- hexagonal Ir3Zn2Ge in P-62m: r2SCAN cell volume per atom 14.1 A^3/atom
- rhombohedral bismuth triiodide in R-3: r2SCAN maximum phonon frequency ω_max at the Gamma point (no NAC) 137 cm^-1, scattering efficiency S of the strongest band at Raman shifts from 120 to 400 cm⁻¹ 0.0 10⁻⁹ per cm and steradian, total Raman efficiency S_tot in the 120–400 cm⁻¹ window without LO lines 0.0 10⁻⁹ per cm and steradian
- orthorhombic sodium antimony disulfide in Fdd2: r2SCAN+rVV10 computed band gap 1.36 eV; vs experiment: NaSbS2 (monoclinic, C2/c): band gap 1.73 eV (powder, 300 K, UV-Vis diffuse reflectance)
- CaCd3 in Pm-3m, wavelength: 532, thickness: 10: PBEsol, for the best-conducting or the mean polarisation energy of the lowest-lying plasmon mode for the most conducting or the mean polarization 7.95 eV
- NaBaOsH7 in C2221: r2SCAN (remark: without LO-TO splitting) highest phonon wavenumber at q = 0 (without LO–TO splitting) 2103 cm^-1
- trigonal sodium bismuth fluoride in P3: r2SCAN computed band gap 5.46 eV
- tetragonal Pb2Th5O12 in I4/mmm: rev-vdW-DF2 net magnetic moment μ 0.00 μ_B/atom
- orthorhombic LaHg2I3 in Cmcm: r2SCAN+rVV10 cell volume per atom 37.4 A^3/atom